Calculated properties

Task: estimate the DFT-PBEsol result for GaAl3N2Sb2 in Cmm2.
Answer: volume 18.6 Å3/atom

Task: estimate the PET-OMAD-S (machine-learned potential) result for Zn4AsPN6 in Cm, #8 (+2% biaxial strain in the (010) plane).
Answer: volume 11.3 Å3/atom

Q: What does MACE-MPA-0 (machine-learned potential) give for YAgNi in Imma?
A: The volume is 18.6 Å3/atom.

Task: estimate the MACE-MPA-0 (machine-learned potential) result for MgH4O2BrCl in Cm, #8 (remark: doubtful).
Answer: volume 15.5 Å3/atom

Q: What does HSE12s give for Sn3Si7 (tin silicide) in I-4m2, #119 (-1% biaxial strain in the (001) plane)?
A: The volume is 23.6 Å3/atom.

Q: What does DFT-r2SCAN give for C16 Zr2Ni in I4/mcm?
A: The volume is 18.3 Å3/atom.
In experiments on it, the volume is 18.47 Å³/atom (diffraction).

Q: What does rVV10 give for BiSbSe2Te in Cm?
A: The volume is 31.0 Å3/atom.

Q: What does MACE-MPA-0 (machine-learned potential) give for D022 VPt3 in I4/mmm (+2% biaxial strain in the (100) plane)?
A: The volume is 15.2 Å3/atom.
As measured, unstrained VPt3 (I4/mmm) has a volume of 14.36 Å³/atom (diffraction).

Q: What does DFT-r2SCAN give for BaLaI5 in C2/c?
A: The volume is 41.1 Å3/atom.

Task: estimate the DFT-PBEsol result for PbTiO3 in P21/m.
Answer: volume 15.2 Å3/atom
Experimentally, PbTiO3 (P4mm) has a volume of 12.67 Å³/atom (158 K, diffraction).

Task: estimate the DFT-PBEsol result for Sn2ZnO3 (tin zinc oxide) in P21/m, #11.
Answer: volume 16.9 Å3/atom

Q: What does DFT (LDA) give for NaIrSSe in R3m, #160?
A: The volume is 18.6 Å3/atom.

Q: What does DFT-PBEsol give for TiAuSi2 (titanium gold silicide) in P4/mmm, #123?
A: The volume is 14.7 Å3/atom.

Q: What does DFT-PBEsol give for AlGaTe5 (aluminum gallium telluride) in I-4, #82?
A: The volume is 30.3 Å3/atom.

Q: What does DFT-PBEsol give for intermetallic Ti3Mo5 in Cmmm, #65?
A: The volume is 15.2 Å3/atom.

Task: estimate the DFT-HSE06 result for NbMnRuIr in F-43m.
Answer: volume 15.0 Å3/atom

Q: What does DFT-HSE06 give for CaZr2SO8 in Cmmm, #65?
A: The volume is 11.3 Å3/atom.

Q: What does DFT (LDA) give for TaAsP in P4/nmm?
A: The volume is 15.6 Å3/atom.

Q: What does MACE-MPA-0 (machine-learned potential) give for TiTaSi2 (titanium tantalum silicide) in Immm, #71?
A: The volume is 15.1 Å3/atom.

Task: estimate the SCAN+rVV10 result for MnNiPdS6 (manganese nickel palladium sulfide) in P312, #149 (remark: not the ground state).
Answer: volume 18.1 Å3/atom

Q: What does vdW-DF-cx give for HfZrTiSe6 (hafnium zirconium titanium selenide) in P312, #149 (at 1.5 GPa)?
A: The volume is 22.4 Å3/atom.

Task: estimate the DFT-r2SCAN result for Ti4C2AsP in P-6m2, #187.
Answer: volume 12.9 Å3/atom

Task: estimate the mBEEF result for K2HgSe (potassium mercury selenide) in Fm-3m, #225.
Answer: volume 32.7 Å3/atom

Task: estimate the PET-MAD-S 1.6+D3(BJ) (machine-learned potential) result for intermetallic BeNbOsGa in F-43m, #216.
Answer: volume 13.9 Å3/atom